Calculated properties

CaTiF6 [C2/m] / PET-MAD-S 1.6 (machine-learned potential) / cell volume per atom: 17.5 Å^3/atom; vs lab value: CaTiF6 (R-3m): volume = 16.99 Å³/atom (diffraction)
CsScS2 [R3m], Sb-on-S substitution (site 2 of 2), substituted fraction x = 1/14 / DFT-r2SCAN / substitution energy E_sub: 4.03 eV
La6Co2N [C2/m] / DFT-HSE06 (remark: doubtful: it includes the strain energy of another functional's geometry) / formation enthalpy: -0.19 eV atom⁻¹
lithium borocarbide(11-20) slab [P63/mmc], slab thickness = 6.9 Å / DFT-PBEsol / surface formation energy: 2.98 J m-2
Pt2Cu(0001) slab [P63/mmc], slab thickness = 13.2 Å / DFT-PBEsol / vacuum work function: 5.78 eV
NbCu2 [P6/mmm], (11-20) surface, 8.5 Å film / HSE12s+SOC / calculated band gap: 0.00 eV
CaGa2Al(001) slab [Pnma], slab thickness = 11.2 Å / DFT-HSE06 / DOS near EF (about ±0.2 eV): 0.245 states/eV per atom
La2Cu2Ga [P4/mbm] / WC (remark: doubtful: it includes the strain energy of another functional's geometry) / formation enthalpy: -0.27 eV atom⁻¹
VGeO4(110) slab [I41md], slab thickness = 8.9 Å / DFT-PBEsol / magnetic moment: 0.17 μ_B/atom
GeSiC [I41md], (110) surface, 4.7 Å film / DFT-r2SCAN / average distance from each atom to its closest neighbor: 1.825 Å / film thickness (nucleus to nucleus): 2.897 Å / shortest interatomic distance: 1.779 Å
Y8GaSe4S3 [R-3m], Br-on-Se substitution (site 2 of 2), substituted fraction x = 1/8 / DFT-r2SCAN / unit cell dimension a: 8.020 Å / unit-cell parameter c: 20.08 Å / average bond length at the dopant site (6 nearest neighbors): 3.063 Å / volumetric strain based on volume per atom: 0.434 %
CaYPt2, (110)-cut slab, approximately 10 Å thick, indexed in the ordered unit cell, with Cd on the outermost Ca sites / DFT-PBEsol / average distance from each atom to its closest neighbor: 2.773 Å / thickness between the outermost atoms: 8.228 Å / distance from a substituted site to the nearest host atom in the film: 2.757 Å
tungsten monoboride [C2/c], Cd-on-W substitution, substituted fraction x = 1/14 / DFT-HSE06 / DOS near EF (about ±0.4 eV): 0.295 states/eV per atom
Ga2GeO5 [Pnnm] / DFT-PBEsol / formation enthalpy: -1.88 eV atom⁻¹
calcium pyroniobate [Fd-3m], C-on-O substitution (next to 4 Ca), substituted fraction x = 1/28 / DFT-r2SCAN / total spin magnetic moment of the cell: 2.078 Bohr magnetons
SrLa3Pd4As4 [C2/m] / SevenNet-0 (machine-learned potential) / cell volume per atom: 23.0 Å^3/atom
CsRbNaYCl6 [F-43m] / SevenNet-0 (machine-learned potential) / cell volume per atom: 32.0 Å^3/atom
Pt3Sn [P63/mmc] / MS-PBEl / DOS near EF (about ±0.2 eV): 0.609 states/eV per atom
Mg3Ir2RhGa3(10-10) slab [P-62m], slab thickness = 6.3 Å / MS1 / calculated band gap: 0.00 eV
BaPd6Si4 [P-6m2], neutral vacant Si site (8-fold site), vs. pure elements, 33 atoms/cell / MACE-MPA-0 (machine-learned potential) / formation energy: 0.94 eV
TiSn3S2Se6 [P3m1], Zr-on-Ti substitution, substituted fraction x = 1/4 / HSE06+D3(BJ) (remark: doubtful: it includes the strain energy of another functional's geometry) / substitution energy E_sub: -1.00 eV
hafnium nitride(10-10) slab [P63/mmc], slab thickness = 10.8 Å / r2SCAN+D3(BJ) / vacuum work function: 3.94 eV; vs lab value: HfN (Fm-3m): work function = 3.7 eV
Pd2Te3Se [P21], neutral vacant Pd site (next to 2 Se and 4 Te), vs. pure elements, 24 atoms/cell / r2SCAN+rVV10 (remark: doubtful) / formation energy: 0.93 eV
InGaBi2, (110)-cut slab, approximately 13 Å thick, indexed in the ordered unit cell, with As on the outermost Bi sites / DFT-HSE06 / vacuum work function: 4.22 eV
NiAg2Zn5 [I4/mmm] / DFT-PBEsol / bulk modulus K: 124 GPa
W3Mo2Si10 [I4/mmm], As-on-Si substitution (site 3 of 5), x_As = 5% / r2SCAN+SOC / DOS near EF (about ±0.4 eV): 0.145 states/eV per atom
HfNiRu5Zn [Amm2] / MACE-MPA-0 (machine-learned potential) / bulk modulus K: 192 GPa
Sr2Cu2ZnO2Se2(100) slab [I4/mmm], slab thickness = 8.1 Å / EV93 / ionization potential: 3.34 eV
D019 Ni3In, Mg-on-Ni substitution, substituted fraction x = 1/18 / DFT-PBEsol / total spin magnetic moment of the cell: 0.000 Bohr magnetons / highest spin moment of any atom: 0.000 Bohr magnetons
Ca3Cu2Ni2As4 [P-3m1], neutral antisite Cu on the As sublattice (4-fold site), calculated in a cell of 33 atoms / OFR2 / DOS near EF (about ±0.4 eV): 0.401 states/eV per atom
Rb2N3I [P4/mbm], Se-on-N substitution (5-fold site), substituted fraction x = 1/12 / DFT-PBEsol / total spin magnetic moment of the cell: 1 Bohr magnetons / highest spin moment of any atom: 0.200 Bohr magnetons
Co2Pt2Cu(110) slab [Imm2], slab thickness = 8.5 Å / DFT-PBEsol / DOS near EF (about ±0.2 eV): 1.013 states/eV per atom / spin polarization around the Fermi energy: -59.07 % / highest spin moment of any atom: 1.908 Bohr magnetons